crystal & symmetry & case & functional & result & experiment \\
\hline
SrZnO2 (strontium zincate) & Pnma & - & a model fitted to full electron-phonon transport (PBEsol, on bands fitted to HSE06's) & optimised power factor S²σ for hole doping (directional mean, model calibrated on full matrix elements) 4.2 μW/(cm K²); maximum n-type power factor (direction-averaged, from a model fitted to full matrix elements) 2.5 μW/(cm K²) & - \\
Na5Ca2 & R-3m & spin-orbit: if heavy & r²SCAN & minimum over directions of the phonon-limited resistivity ρ at 300 K (r2SCAN, with SOC correction if any) 5.31 μΩ·cm; resistivity anisotropy ρ_max/ρ_min (r2SCAN, with any spin-orbit correction) 1.33; r2SCAN Ziman electron-phonon resistivity at 77 K, SOC-corrected where applicable 1.24 μΩ·cm; d ln ρ_e-ph/dT at T = 300 K (r2SCAN, SOC-corrected where applicable) 0.348 % per K; Drude relaxation time at 300 K (r2SCAN, with any spin-orbit correction) 33.7 fs; ħω_p (r2SCAN, incl. any SOC correction) 4.77 eV & - \\
Mn3Al2B2(131) surface & Cmmm & - & r²SCAN & work function φ 4.38 eV & - \\
Sc8ZrN6 & R-3 & - & linear response in r2SCAN & EPC constant λ 0.25 & - \\
BaSr3Ti4O12 & P4/mmm & - & HSE06 & theoretical E_gap 3.31 eV & Ba0.25Sr0.75TiO3 (alloy, Pm-3m): band gap 3.4 eV (film, UV-vis spectrophotometry) \\
scheelite-type calcium wolframate & - & - & AMSET without the carriers' screening of phonons (r2SCAN's bands fitted to HSE06's, with spin-orbit coupling) & μ_n at 900 K from AMSET 0.0 cm2/V·s; n-type PF_max at 900 K calculated with AMSET 1.2 μW/(cm K²); n-type Seebeck coefficient S (10¹⁹ cm⁻³, 900 K, AMSET) -582 uV/K; peak n-type ZT at 900 K with an assumed lattice thermal conductivity 0.11; second-best-axis μ_n at 900 K computed with AMSET 0.0 cm2/V·s; polar optical phonon scattering rate of electrons in the pure crystal at 900 K 1091.9 per ps & - \\
ordered ZnTe0.5Se0.5 & R3m & - & r2SCAN+rVV10 & a-axis lattice thermal conductivity at 300 K (r2SCAN, phonon BTE) 12.24 W/m·K; component of the lattice thermal conductivity tensor along b at 300 K (DFT-r2SCAN, BTE) 12.24 W/m·K; c-axis lattice thermal conductivity at 300 K from the Boltzmann transport equation with r2SCAN 11.53 W/m·K; r2SCAN BTE mean free path Λ_50 at 50% thermal conductivity accumulation at 300 K 101.0 nm; isotope-pure κ_ph at T = 300 K, averaged over directions (BTE, r2SCAN) 12.53 W/m·K; four-phonon (4ph) share of scattering among the phonons responsible for heat transport at 300 K from the Peierls–Boltzmann equation in r2SCAN 17.6 % & - \\
Ti2Si & I4/mcm & - & r2SCAN, from the Fermi surface & average Drude plasma frequency 3.08 eV & - \\
CrVO4-type indium orthophosphate & Cmcm & - & B3LYP & net magnetization 0.00 Bohr magnetons per atom & - \\
Sc3Mg2Tc & Cmmm & - & r²SCAN & bulk modulus B_0 63 GPa & - \\
Rh4Zn3Sn & Im-3m & - & r²SCAN & density 10.68 g cm⁻³; formation energy with respect to competing phases 13 meV atom⁻¹; E_coh per atom 4.19 eV/atom; total DOS at the Fermi energy 0.31 per eV per atom & - \\
Ac5GeTe4 & I4/m & - & r2SCAN+rVV10 & polarization contrast in reflectance at 555 nm 1 points & - \\